Relaxed structures from a DFT study of interstitial Mg in InAs (F-43m)

They can include metastable forms, forms that only their symmetry keeps from distorting, and reference structures, such as a clean host or a free molecule. Many lattices were held, and may come from another functional.

A supercell with the defect (32 As, 32 In and 1 Mg atoms, charge +2), relaxed in r2SCAN:
65
Lattice="0 12.2627 0 -12.2627 0 0 0 0 12.2627" pbc="T T T"
In -6.131 0 0.01
In -9.188 3.074 0.011
In -3.11 3.111 0.045
In -6.132 6.131 0.01
In 0 6.131 0.011
In -9.153 9.153 0.044
In -3.076 9.186 0.011
In -0.001 -0.001 0.137
As -4.601 1.527 1.536
As -7.66 4.602 1.535
As -1.524 4.604 1.537
As -10.736 7.662 1.536
As -4.601 7.662 1.536
As -7.659 10.739 1.536
As -10.705 1.557 1.556
As -1.556 10.707 1.556
In -9.188 -0.001 3.067
In -3.076 0 3.066
In -6.132 3.073 3.067
In -0.001 3.074 3.067
In -9.19 6.131 3.066
In -3.075 6.13 3.067
In -6.132 9.188 3.067
In -0.001 9.187 3.067
As -7.659 1.526 4.594
As -1.555 1.557 4.574
As -10.736 4.604 4.593
As -4.601 4.602 4.595
As -7.66 7.662 4.595
As -1.524 7.661 4.594
As -10.705 10.707 4.574
As -4.602 10.739 4.593
In 0 -0.001 5.997
In -6.132 -0.001 6.123
In -9.153 3.109 6.088
In -3.077 3.074 6.123
In -6.131 6.131 6.124
In -0.001 6.13 6.123
In -9.188 9.185 6.123
In -3.11 9.153 6.087
As -4.622 1.557 7.64
As -1.556 4.623 7.64
As -10.706 7.64 7.64
As -7.64 10.707 7.64
As -10.734 1.53 7.669
As -7.659 4.604 7.671
As -4.601 7.662 7.67
As -1.527 10.736 7.669
In -9.062 -0.001 9.198
In -3.203 -0.001 9.198
Mg 0 0.001 9.198
In -6.132 3.074 9.199
In -0.001 3.202 9.199
In -9.188 6.13 9.198
In -3.076 6.131 9.198
In -0.001 9.06 9.198
In -6.132 9.187 9.198
As -1.527 1.529 10.725
As -4.602 4.604 10.722
As -7.659 7.661 10.721
As -10.734 10.736 10.724
As -7.64 1.557 10.753
As -10.705 4.623 10.753
As -1.555 7.641 10.753
As -4.621 10.707 10.753

A supercell with the defect (108 As, 108 In and 1 Mg atoms, charge +2), relaxed in r2SCAN:
217
Lattice="0 18.3941 0 -18.3941 0 0 0 0 18.3941" pbc="T T T"
In -6.161 0.003 0.012
In -15.316 3.078 0.011
In -9.199 3.072 0.005
In -12.257 6.137 0.002
In -6.135 6.135 0.006
In -0.003 6.16 0.011
In -15.322 9.195 0.006
In -9.197 9.197 0.003
In -3.072 9.198 0.006
In -18.391 12.233 0.012
In -12.259 12.259 0.006
In -6.137 12.257 0.004
In -9.196 15.322 0.006
In -3.08 15.315 0.014
In -12.234 18.391 0.011
In -0.001 -0.001 0.147
In -3.117 3.115 0.052
In -15.279 15.277 0.052
As -10.723 1.537 1.542
As -4.604 1.517 1.538
As -13.789 4.605 1.538
As -7.664 4.599 1.535
As -1.519 4.602 1.536
As -16.857 7.671 1.542
As -10.729 7.665 1.535
As -4.601 7.663 1.535
As -13.795 10.73 1.535
As -7.667 10.727 1.536
As -1.538 10.722 1.543
As -16.877 13.791 1.538
As -10.731 13.793 1.535
As -4.607 13.787 1.541
As -13.792 16.875 1.536
As -7.672 16.856 1.543
As -16.836 1.558 1.568
As -1.56 16.834 1.57
In -9.198 0 3.074
In -3.077 0.003 3.096
In -12.257 3.071 3.07
In -6.136 3.071 3.07
In -0.003 3.078 3.094
In -15.323 6.137 3.07
In -9.197 6.135 3.068
In -3.071 6.135 3.07
In -12.259 9.197 3.068
In -6.134 9.197 3.069
In 0 9.196 3.074
In -15.323 12.259 3.07
In -9.198 12.26 3.069
In -3.07 12.257 3.072
In -18.391 15.317 3.096
In -12.259 15.323 3.07
In -6.138 15.324 3.072
In -15.317 18.391 3.094
As -13.787 1.538 4.605
As -7.665 1.534 4.6
As -1.535 1.535 4.607
As -16.856 4.607 4.605
As -10.728 4.601 4.6
As -4.6 4.599 4.599
As -13.793 7.666 4.6
As -7.665 7.664 4.6
As -1.535 7.664 4.599
As -16.86 10.729 4.599
As -10.73 10.729 4.6
As -4.602 10.727 4.601
As -13.795 13.794 4.599
As -7.667 13.792 4.601
As -1.538 13.786 4.607
As -16.859 16.859 4.607
As -10.73 16.859 4.599
As -4.608 16.856 4.607
In -12.254 0.002 6.13
In -6.14 0 6.132
In 0 0 6.13
In -15.322 3.072 6.13
In -9.197 3.07 6.132
In -3.071 3.072 6.133
In -12.259 6.135 6.131
In -6.134 6.135 6.131
In 0.002 6.14 6.13
In -15.324 9.197 6.131
In -9.197 9.197 6.131
In -3.069 9.197 6.131
In -12.259 12.26 6.131
In -6.134 12.26 6.132
In 0 12.254 6.132
In -15.322 15.323 6.133
In -9.197 15.325 6.132
In -3.072 15.322 6.131
As -16.859 1.535 7.655
As -10.73 1.535 7.664
As -4.607 1.537 7.658
As -13.794 4.6 7.664
As -7.665 4.601 7.663
As -1.536 4.608 7.657
As -16.859 7.664 7.664
As -10.729 7.665 7.663
As -4.601 7.666 7.663
As -13.793 10.729 7.663
As -7.665 10.729 7.664
As -1.535 10.73 7.665
As -16.857 13.787 7.658
As -10.729 13.793 7.663
As -4.601 13.793 7.666
As -13.786 16.858 7.657
As -7.665 16.859 7.665
As -1.535 16.859 7.655
In -15.316 0.005 9.168
In -9.196 0.002 9.189
In -18.389 3.078 9.167
In -12.259 3.073 9.193
In -6.135 3.071 9.192
In -15.322 6.136 9.193
In -9.197 6.135 9.193
In -3.067 6.137 9.191
In -12.259 9.197 9.193
In -6.134 9.197 9.194
In 0.002 9.199 9.189
In -15.323 12.259 9.192
In -9.197 12.26 9.194
In -3.072 12.259 9.193
In -12.257 15.327 9.191
In -6.136 15.323 9.193
In -0.003 15.318 9.168
In -3.076 18.391 9.168
As -13.791 1.519 10.726
As -7.67 1.538 10.721
As -1.557 1.559 10.693
As -16.875 4.602 10.726
As -10.73 4.6 10.728
As -4.603 4.605 10.723
As -13.794 7.664 10.728
As -7.666 7.666 10.727
As -1.536 7.672 10.721
As -16.856 10.724 10.721
As -10.728 10.728 10.727
As -4.6 10.73 10.729
As -13.789 13.791 10.723
As -7.664 13.794 10.729
As -1.519 13.792 10.726
As -16.835 16.837 10.693
As -10.722 16.858 10.721
As -4.602 16.875 10.726
In 0 0 12.117
In -15.279 3.115 12.214
In -3.117 15.277 12.214
In -12.233 0.005 12.251
In -9.195 3.072 12.257
In -3.076 3.078 12.251
In -12.259 6.135 12.257
In -6.135 6.137 12.258
In -18.389 6.161 12.251
In -15.321 9.2 12.256
In -9.197 9.197 12.258
In -3.071 9.195 12.256
In -0.003 12.235 12.251
In -12.257 12.259 12.258
In -6.136 12.258 12.257
In -15.316 15.318 12.251
In -9.199 15.323 12.256
In -6.159 18.391 12.251
As -16.867 1.527 13.801
As -10.72 1.535 13.794
As -4.634 1.558 13.77
As -13.792 4.602 13.809
As -7.67 4.607 13.79
As -1.557 4.635 13.769
As -16.859 7.674 13.793
As -10.73 7.664 13.794
As -4.607 7.671 13.791
As -13.787 10.724 13.79
As -7.665 10.729 13.794
As -1.535 10.721 13.793
As -16.836 13.76 13.77
As -10.723 13.787 13.791
As -4.604 13.79 13.812
As -13.759 16.837 13.77
As -7.673 16.859 13.793
As -1.528 16.866 13.801
In -15.182 0 15.329
In -9.196 0 15.328
In -3.212 -0.001 15.329
Mg -0.002 -0.002 15.33
In -12.233 3.078 15.324
In -6.159 3.077 15.332
In 0 3.212 15.328
In -9.196 6.14 15.327
In -15.316 6.161 15.323
In -3.076 6.16 15.332
In -12.254 9.198 15.327
In -6.14 9.196 15.328
In 0.001 9.198 15.328
In -15.317 12.235 15.332
In -3.077 12.233 15.326
In -9.198 12.254 15.328
In -0.001 15.182 15.33
In -12.234 15.318 15.332
In -6.161 15.317 15.326
As -4.602 4.602 16.847
As -13.792 13.792 16.848
As -7.673 1.535 16.864
As -1.528 1.528 16.856
As -13.759 1.559 16.886
As -16.835 4.635 16.886
As -10.722 4.608 16.865
As -13.786 7.672 16.865
As -7.665 7.664 16.863
As -1.535 7.674 16.863
As -16.859 10.721 16.864
As -10.73 10.729 16.864
As -4.609 10.722 16.867
As -7.672 13.786 16.867
As -1.56 13.759 16.889
As -4.635 16.834 16.888
As -16.866 16.866 16.856
As -10.721 16.859 16.863

A supercell with the defect (32 As, 32 In and 1 Mg atoms, charge +2), relaxed in HSE06 with r2SCAN's correction to the forces for the k-mesh:
65
Lattice="0 12.2189 0 -12.2189 0 0 0 0 12.2189" pbc="T T T"
In -6.109 -0.001 0.008
In -9.154 3.063 0.012
In -6.111 6.109 0.01
In -0.001 6.108 0.008
In -9.115 9.115 0.05
In -3.064 9.152 0.011
In -0.001 -0.001 0.13
In -3.104 3.104 0.051
As -10.669 1.55 1.549
As -4.586 1.519 1.532
As -7.633 4.586 1.531
As -1.518 4.588 1.533
As -10.7 7.634 1.531
As -4.585 7.635 1.531
As -7.631 10.701 1.531
As -1.549 10.67 1.548
In -9.157 -0.001 3.056
In -6.11 3.062 3.055
In -0.001 3.061 3.055
In -9.157 6.11 3.054
In -3.064 6.109 3.057
In -6.111 9.156 3.056
In -0.001 9.156 3.056
In -3.063 12.217 3.056
As -7.631 1.519 4.577
As -1.549 1.549 4.56
As -10.699 4.588 4.576
As -4.585 4.585 4.579
As -7.633 7.634 4.578
As -1.518 7.633 4.577
As -10.668 10.669 4.56
As -4.587 10.701 4.577
In 0.001 0 5.98
In -6.11 -0.001 6.104
In -9.114 3.105 6.059
In -3.066 3.062 6.1
In -6.109 6.11 6.103
In -0.001 6.108 6.103
In -3.105 9.115 6.061
In -9.155 9.152 6.1
As -10.69 1.529 7.637
As -4.604 1.55 7.615
As -7.631 4.588 7.645
As -1.55 4.604 7.614
As -10.669 7.614 7.614
As -4.586 7.633 7.646
As -7.615 10.669 7.614
As -1.525 10.694 7.637
In -9.034 0.001 9.164
In -3.185 0 9.165
Mg 0.001 0.002 9.164
In -6.11 3.062 9.166
In 0 3.185 9.165
In -9.157 6.109 9.165
In -3.063 6.108 9.165
In 0 9.034 9.164
In -6.11 9.156 9.166
As -1.525 1.528 10.69
As -7.614 1.55 10.714
As -10.668 4.604 10.714
As -4.587 4.588 10.684
As -7.631 7.633 10.683
As -1.548 7.615 10.712
As -10.692 10.694 10.689
As -4.602 10.67 10.713

A supercell with the defect (32 As, 32 In and 1 Mg atoms, charge +2), relaxed in PBEsol with r2SCAN's correction to the forces for the k-mesh:
65
Lattice="0 12.2452 0 -12.2452 0 0 0 0 12.2452" pbc="T T T"
In -6.123 -0.001 0.005
In -9.173 3.071 0.011
In -6.125 6.122 0.009
In -0.002 6.121 0.006
In -3.073 9.17 0.013
In -0.001 -0.001 0.126
In -3.113 3.111 0.052
In -9.136 9.133 0.051
As -4.597 1.52 1.537
As -7.649 4.596 1.535
As -1.521 4.599 1.537
As -10.726 7.648 1.536
As -4.597 7.649 1.536
As -7.647 10.725 1.535
As -10.69 1.554 1.55
As -1.554 10.691 1.552
In -9.179 -0.001 3.061
In -6.123 3.068 3.062
In 0 3.065 3.06
In -9.177 6.123 3.06
In -3.07 6.122 3.064
In -6.124 9.177 3.062
In -0.001 9.179 3.063
In -3.067 12.244 3.063
As -7.646 1.52 4.585
As -1.552 1.554 4.57
As -10.724 4.599 4.584
As -4.595 4.596 4.589
As -7.648 7.649 4.587
As -1.52 7.648 4.586
As -10.689 10.692 4.57
As -4.597 10.725 4.586
In -12.243 0 5.998
In -6.122 0 6.119
In -9.133 3.112 6.071
In -3.072 3.07 6.112
In -6.121 6.123 6.116
In 0 6.121 6.117
In -3.112 9.133 6.074
In -9.173 9.171 6.112
As -10.71 1.537 7.65
As -4.612 1.555 7.63
As -1.554 4.614 7.629
As -10.691 7.632 7.629
As -7.631 10.692 7.629
As -1.532 10.714 7.649
As -7.646 4.599 7.662
As -4.597 7.648 7.665
In -9.058 0.001 9.183
In -3.187 0 9.185
Mg -0.001 0.001 9.185
In -6.123 3.067 9.185
In -0.001 3.189 9.185
In -9.179 6.123 9.184
In -3.067 6.122 9.185
In -0.001 9.058 9.184
In -6.124 9.179 9.186
As -1.533 1.536 10.717
As -7.63 1.555 10.737
As -10.69 4.615 10.738
As -4.598 4.599 10.705
As -7.647 7.648 10.705
As -1.553 7.633 10.737
As -10.71 10.713 10.716
As -4.611 10.691 10.738
